According to DFT (LDA), a Ni dopant on a Si site in 1T-SiTe2 (space group P-3m1) (sublattice concentration 1/9) (remark: doubtful) has an electronic density of states near the Fermi level (within about 0.4 eV) of 0.400 states/eV per atom. According to DFT-HSE06, ordered CdS0.5Se0.5 (100) (space group Pmmn) (5.8 Å thick film) has an E_vac − EF of 5.05 eV. At the DFT-PBEsol level, scheelite-type VLuO4 shows an atomic volume of 11.2 A^3/atom. Experiment gives VLuO4 (I41/amd) a volume of 12.80 Å³/atom (298 K, diffraction). According to DFT-r2SCAN, oP10-CrB4 (001) (4.2 Å thick film) has an E_vac − EF of 4.85 eV. According to PET-MAD-S 1.6+D3(BJ) (machine-learned potential), cesium potassium sulfide (CsKS) (space group P4/nmm) has a K0 of 19 GPa. At the DFT-PBEsol level, the Fe-Co-Ni-Pt compound FeCoNi2Pt4 (space group I4/mmm) shows an atomic volume of 13.0 A^3/atom. At the DFT-r2SCAN level, a neutral F interstitial in Cs2OsO2F4 (space group C2/m) (36-atom cell, from the pure elements) (remark: doubtful) shows a formation energy of -0.54 eV. According to DFT-r2SCAN, the Mg-Pt-Ag compound Mg4Pt2Ag (space group R-3m) has a heat of formation of -0.64 eV per atom. According to HISS, the (11-20) surface of Sc-Pt-Cu-Al compound Sc4PtCu2Al (space group R-3m) (11.5 Å thick film) has a theoretical VBM–CBM gap of 0.00 eV. At the HSE06+D3 level, a 2D sheet of Sn4GeS5Se5 (space group Cm) (1-layer slab) (remark: doubtful) shows an electron affinity χ of 5.30 eV. According to BLYP, the (010) surface of Ni-In compound Ni7In3 (space group C2/m) (7.6 Å thick film) (remark: doubtful: it includes the strain energy of another functional's geometry) has a surface energy σ of 1.00 J m⁻². According to DFT-r2SCAN, titanium tantalum niobium nitride (Ti3Ta2Nb2N7) (space group Cm) has an electronic density of states near the Fermi level (within about 0.4 eV) of 0.489 states/eV per atom. According to DFT-r2SCAN, the (010) surface of lanthanum yttrium scandium oxide (La2YScO6) (space group P2_1/c) (5.9 Å thick film) has a theoretical VBM–CBM gap of 3.62 eV. At the HISS level, CuPt5PdCo4Fe (space group Pm) (remark: doubtful: the cell isn't fully relaxed) shows an electronic density of states near the Fermi level (within about 0.4 eV) of 0.247 states/eV per atom, a spin polarization near the Fermi level of -23.01 % and a maximum spin magnetic moment on a single atom of 3.567 μ_B. At the HSE12s level, a Mn dopant on a Zn site in zinc-blende ZnO (sublattice concentration 1/27) shows a theoretical ε(lowest unoccupied) − ε(highest occupied) of 2.307 eV, a net spin magnetisation per cell of 5 μ_B and a maximum spin magnetic moment on a single atom of 4.298 μ_B. At the HSEsol level, monoclinic NiMnLa2O6 (010) (5.4 Å thick film) (remark: doubtful: it includes the strain energy of another functional's geometry) shows a surface energy σ of 1.38 J m⁻². According to TM, a neutral interstitial H atom in AA-stacked graphite (C) (periodic cell with 72 atoms) has a theoretical ε(lowest unoccupied) − ε(highest occupied) of 0.000 eV. According to Hartree-Fock, thortveitite (Sc2Si2O7) (space group C2/m) has a theoretical largest spacing between adjacent energy levels near the Fermi level of 15.66 eV and a theoretical ε(lowest unoccupied) − ε(highest occupied) of 15.66 eV. At the DFT-r2SCAN level, a Zn dopant on a Cd site (next to 4 Te) in Hg2Cd3STe4 (space group P1) (sublattice concentration 1/9) shows a unit cell dimension a of 4.528 angstrom, a unit cell dimension b of 6.372 angstrom, a c-axis lattice parameter of 11.98 angstrom, an average bond length at the dopant site (4 nearest neighbors) of 2.654 angstrom and a per-atom volume change ΔV/V0 of -1.380 %. At the DFT-HSE06 level, the (110) surface of Y5NiAu4 (space group P4/mmm) (9.9 Å film) shows a theoretical VBM–CBM gap of 0.00 eV. According to LDA (VWN), the La-Y-Al-Ga compound LaYAlGa (space group I-4m2) has a theoretical VBM–CBM gap of 0.00 eV. According to DFT-PBEsol, Y4BSe2S (space group Cmmm) has a K0 of 86 GPa. At the DFT-r2SCAN level, a Sb dopant on a Se site (site 2 of 4) in lead cadmium selenide (PbCd5Se6) (space group R3) (sublattice concentration 1/24) shows a unit cell dimension a of 7.715 angstrom, a c-axis lattice parameter of 21.27 angstrom, an average bond length at the dopant site (4 nearest neighbors) of 2.757 angstrom and a per-atom volume change ΔV/V0 of 0.333 %. According to AK13, Mo substituting for Sn in α-SnS (space group Pnma) (1 in 16) has a theoretical largest spacing between adjacent energy levels near the Fermi level of 0.955 eV and a theoretical ε(lowest unoccupied) − ε(highest occupied) of 0.000 eV. Measurements on undoped SnS (Pnma) find a band gap of 1.1 eV.